DFT results

(100) rutile VO$_{2}$ surface (P4$_{2}$/mnm, tetragonal), thickness t = 4.6 Å; PBE; mean density of states in a window of roughly ±0.2 eV centred on E$_{F}$: 0.405 states/eV per atom; spin polarization near the Fermi level: 99.98 %; maximum local spin moment: 0.796 Bohr magnetons
vacancy-ordered double perovskite Cs$_{2}$MoCl$_{6}$; PBE; mean density of states in a window of roughly ±0.2 eV centred on E$_{F}$: 0.768 states/eV per atom; spin polarization near the Fermi level: 100 %; maximum local spin moment: 1.337 Bohr magnetons
β-FeB; PBEsol; mean density of states in a window of roughly ±0.2 eV centred on E$_{F}$: 0.790 states/eV per atom; spin polarization near the Fermi level: -70.65 %; maximum local spin moment: 1.206 Bohr magnetons; vs measured: ordered moment = 1.1 μB (for Fe, 4 K, magnetisation)
(001) Au$_{2}$AgSn surface (Cmcm, orthorhombic), thickness t = 12.3 Å; r2SCAN (remark: doubtful); mean density of states in a window of roughly ±0.2 eV centred on E$_{F}$: 0.296 states/eV per atom
(001) Nb$_{5}$CN$_{4}$ surface (I4/m, tetragonal), thickness t = 8.8 Å; PBE; mean density of states in a window of roughly ±0.2 eV centred on E$_{F}$: 0.497 states/eV per atom
(100) Y$_{3}$Al$_{2}$ surface (P4$_{2}$/mnm, tetragonal), thickness t = 8.2 Å; r2SCAN; mean density of states in a window of roughly ±0.2 eV centred on E$_{F}$: 1.089 states/eV per atom
WCTe (Cmc2$_{1}$, orthorhombic), two-dimensional crystal, 1 monolayer; PBEsol; mean density of states in a window of roughly ±0.2 eV centred on E$_{F}$: 0.447 states/eV per atom
(001) ZrTiSi$_{4}$ surface (P2/c, monoclinic), thickness t = 6.4 Å; r2SCAN; mean density of states in a window of roughly ±0.2 eV centred on E$_{F}$: 0.445 states/eV per atom